Simulation summary

- δ′-dititanium nitride: TM V/N 13 Å³ per atom; vs measured: volume = 12.58 Å³/atom (diffraction)
- B₃P₂Bi in No. 156: PET-OMat-S (machine-learned potential) V/N 15 Å³ per atom
- Sc₂PdAg in No. 225: HSE V/N 19 Å³ per atom
- Ti₃VC₂N₂ in No. 65: r²SCAN+SOC V/N 9 Å³ per atom
- MgCd2Te3 in P-3m1: r²SCAN V/N 28 Å³ per atom
- BeZn₄S₄Te in No. 160: PET-MAD-S 1.6 (machine-learned potential) V/N 20 Å³ per atom
- SrMgAu₂Si₂ in No. 164: r²SCAN V/N 20 Å³ per atom
- Hf₄SbAs₃Bi₄ in No. 107: r²SCAN V/N 25 Å³ per atom
- ordered In₀.₂Al₀.₈N in No. 160: r²SCAN V/N 11 Å³ per atom
- CoBi₂O₆ in No. 162, +2.4% uniaxial strain along [0001]: HSE V/N 13 Å³ per atom
- YLuZnIn in No. 139: r²SCAN V/N 24 Å³ per atom
- Co2PdPt5 in I4/mmm, +2.4% uniaxial strain along [001]: EAM (force field) V/N 14 Å³ per atom
- wurtzite AlP in P63mc, at 1 GPa: GGA-PBEsol V/N 20 Å³ per atom
- CsNaPH in No. 156, at 1 GPa: SG4 V/N 25 Å³ per atom
- PdNiAgIn₂ in No. 156, at 4 GPa: HSE V/N 18 Å³ per atom
- In₂CO in No. 166: HSE V/N 15 Å³ per atom
- TiPdSi in No. 187: LDA V/N 14 Å³ per atom
- LaPtSn3 in I4mm: N12 V/N 25 Å³ per atom
- SrLa₂HfO₆ in No. 146: MACE-MPA-0 (machine-learned potential) V/N 16 Å³ per atom
- ZnCd₃SSe₂Te in No. 1: r²SCAN V/N 28 Å³ per atom
- WTi in No. 131: PET-OMat-S (machine-learned potential) V/N 16 Å³ per atom
- rhombohedral zinc indium sulfide in No. 160: rVV10 V/N 24 Å³ per atom; vs measured: volume = 22.65 Å³/atom (diffraction)
- BeZn3SeTeS2 in Pmm2: PET-OMat-S (machine-learned potential) V/N 22 Å³ per atom
- AgPN₂ in No. 122, at 16 GPa: PET-OMAD-S (machine-learned potential) V/N 10 Å³ per atom
- SrMgCu₂Zn₂ in No. 164: r²SCAN+SOC V/N 19 Å³ per atom
- ZrTaMo₂ in No. 225: LDA V/N 17 Å³ per atom
- Sn2Si3 in Imm2, at 6 GPa: GGA-PBEsol V/N 23 Å³ per atom
- In₄AlP₄As in No. 119: HSE V/N 25 Å³ per atom
- NbGa in No. 63: GGA-PBEsol V/N 16 Å³ per atom
- Ba₂Ag₂Cd₂S₅ in No. 12: HISS V/N 25 Å³ per atom
- VNiSi in No. 12: HSE V/N 12 Å³ per atom
- TlBiTe2 in R3m: vdW-DF3-opt1 V/N 35 Å³ per atom